Calculations on Al₃Cu₆Sc₂Y (space group C2/m, monoclinic) with DFT (r2SCAN) yield an average formation energy E_f for a vacancy set of 1.48 eV. Calculations on SrSO4 (space group Cmcm) (ion: Mn2+) with a hybrid's calculation of manganese's light (HSE06 ΔSCF on r2SCAN+U's structure, scaled to measurement) yield a Mn²⁺ emission energy of 2.55 eV. With DFT (r2SCAN), we obtain for the (011) surface of Y2CoCuGa2 (space group Pmc21) (remark: on the second side of (011), next to Co, Ga and Y) a dissociation barrier of adsorbed N₂ (r2SCAN) of 0.92 eV and a transition-state (TS) energy for N₂ splitting at the r2SCAN level of -0.58 eV. Calculations on SnAg₂Te₃ (space group Imm2, orthorhombic) with r2SCAN+rVV10 yield a K0 of 44 GPa. With DFT (r2SCAN), we obtain for PbZr₂O (space group P3̄m1, trigonal) a density of 8.53 g/cm3, an E_hull (compound itself excluded from the hull) of 273 meV/atom, an atomisation energy per atom of 5.63 eV/atom and a density of states at the Fermi level of 0.48 per eV per atom. With DFT (r2SCAN), we obtain for the (012) surface of ZrZnGe (space group Pnma) an E_surf of 1.41 J m-2. Calculations on V_Lu× in Lu₈O₁₁ (space group P1̄, triclinic) with DFT (r2SCAN) yield a ΔM_tot per vacancy of 1 μB. Calculations on alpha-quartz SiO2 (space group P3221) with r2SCAN+rVV10 yield a net spin moment of 0.00 Bohr magnetons per atom. Calculations on PbIn₂Ti₃Hf₄B₆N₂ (space group P3m1, trigonal) with DFT (r2SCAN) yield a ΔEf of -1.01 eV/atom. Calculations on a Ba₃O₅(112) slab (space group I4mm, tetragonal) with DFT (r2SCAN) yield an E_surf of 0.54 J m-2. With DFT (r2SCAN), we obtain for the (010) surface of Zr2Nb3AlGeSi2 (space group Pnma) (remark: on (010), next to Nb and Zr) a r²SCAN barrier height Eb for dissociative chemisorption of gaseous CH₄ of 0.77 eV, a dissociation barrier of adsorbed CH₄ (r2SCAN) of 0.88 eV, a transition-state (TS) energy for CH₄ splitting at the r2SCAN level of 0.77 eV and a dissociative chemisorption energy of CH₄ with fragments on neighbouring sites at the r²SCAN level of -0.25 eV. With hybrid DFT (HSE06), we obtain for Ge₂SeS (space group Pmc2₁, orthorhombic) a theoretical bandgap energy of 1.59 eV. Experimentally, Ge2SeS (alloy, Pnma) has a band gap of 1.38 eV (polarised absorption and photoreflectance).